Computed values

tetragonal Co4Rh (space group I4/m) was studied in PBEsol, where its bulk elastic modulus equals 234 GPa.
Ga2TaAsO8 (space group Cmmm) was studied in PBEsol (remark: without LO-TO splitting), where its ω_max(Γ) equals 853 cm-1.
rhombohedral PdS2V (space group R-3m) was studied in PBEsol, where its ρ × λ (directional average) equals 22.25 10⁻¹⁶ Ω m², its ρλ figure of merit for basal-plane transport equals 16.50 10⁻¹⁶ Ω m², its ρ × λ parallel to the c axis equals 73.37 10⁻¹⁶ Ω m², its isotropic Poisson ratio (VRH) equals 0.293, its longitudinal wave speed cL in a polycrystal equals 5.929 km s⁻¹ and its polycrystalline shear wave velocity equals 3.205 km s⁻¹.
Within AFQMC, tetragonal BGaLi2S4 (space group I-4) is found to have an E_coh of 4.124 eV per atom.
rhombohedral K3Rb3S2Se3Te (space group R3) (-0.75% [1-100] uniaxial strain) was studied in HSE06, where its calculated min. direct gap equals 2.083 eV, its elastic strain energy equals 0.140 meV atom⁻¹ and its σ_uniaxial (tensile > 0) equals -0.159 GPa.
monoclinic O4PbSr2 (space group P21/m) was studied in r2SCAN, where its conduction-band effective mass equals 0.53 m_0.
trigonal AgCsF6Pt (space group P312) was studied in PBEsol (remark: without LO-TO splitting), where its ω_max(Γ) equals 565 cm-1.
Within r2SCAN+rVV10, monoclinic BrCd3I2P (space group Pm) (+0.75% [010] uniaxial strain) is found to have a calculated bandgap of 1.70 eV.
Measurements on C2Y (I4/mmm) find a volume of 13.95 Å³/atom (diffraction). tetragonal C2Y (space group I4/mmm) was studied in r2SCAN, where its V/N equals 13.9 Å3/atom.
Y2NO (space group R-3m) was studied in r2SCAN, where its phonon-limited basal-plane resistivity at 300 K equals 14.03 μΩ cm, its phonon contribution to the c-axis resistivity at 300 K equals 16.12 μΩ cm, its dimensionless electron–phonon coupling λel-ph equals 0.421 and its electron mean free path λ (300 K) equals 9.019 nm.
Within r2SCAN, rhombohedral Co3CuTa2 (space group R-3m) ([0001], [1-100] shear strain component = +2.25%) is found to have an average nearest-neighbour interatomic distance of 2.473 angstrom, a minimum first-shell distance around Co of 2.327 angstrom and a longest center-to-vertex distance in the Co coordination polyhedron of 2.392 angstrom.
Within HSE06, rhombohedral ordered Ge0.375Si0.625 (space group R3m) (cell parameters taken from Sn3Si5) is found to have a calculated min. direct gap of 0.809 eV.